{"compound": "YCuMnGe2", "space_group": "I-4m2", "system": "+1.5% uniaxial strain along [110]", "method": "r²SCAN+rVV10", "net magnetization [μB/atom]": 0.74}
{"compound": "BaCCsFO3", "space_group": "P-6m2", "method": "PBEsol", "bulk elastic modulus [GPa]": 41}
{"compound": "Hf2O8SiTi", "space_group": "I-4m2", "system": "at a pressure of 3 GPa", "method": "HSE06", "computed bandgap energy [eV]": 5.58}
{"compound": "As2Ba3N8O6P4", "space_group": "P-1", "system": "uniaxial strain ε = -1.2% along [001]", "method": "r²SCANh", "computed bandgap energy [eV]": 5.25}
{"compound": "BFe", "space_group": "Cmcm", "system": "under +2.25% shear between [100] and [001]", "experimental value": "BFe (Pnma): net moment 0.55 μB/atom (from magnetic isotherms, on a polycrystal)", "method": "r2SCAN", "net magnetization [μB/atom]": 0.96}
{"compound": "I4Li2Sr", "space_group": "C2/m", "method": "DD-r²SCANH", "computed minimum direct band gap [eV]": 6.461}
{"compound": "MoTa4Ti", "space_group": "C2/m", "method": "AM05", "DOS within ~0.2 eV of EF [states/eV per atom]": 1.330}
{"compound": "HgIn4Sb4S", "space_group": "R3m", "method": "TASK", "remark": "doubtful: the gap is so narrow that the bands may be crossed or inverted", "computed minimum direct band gap [eV]": 0.140}
{"compound": "CCdN2", "space_group": "R-3m", "system": "-0.5% biaxial strain parallel to (0001)", "method": "r2SCAN", "lowest zone-centre optic mode frequency (negative when imaginary) [1/cm]": 196.9, "ε∞ (isotropic average)": 4.150, "isotropically averaged refractive index n(λ → ∞)": 2.037, "birefringence n∥ − n⊥ relative to the optic axis": 0.652}
{"compound": "cubic Al3Ti", "system": "-0.5% biaxial strain parallel to (001)", "method": "mBEEF", "cell volume per atom [Å³ per atom]": 15.2}
{"compound": "Ag2InBS4", "space_group": "I-4", "method": "PBEsol", "cell volume per atom [Å³ per atom]": 19.6}
{"compound": "CuFeNi3Pt", "space_group": "P4mm", "method": "r2SCAN", "net magnetization [μB/atom]": 0.91}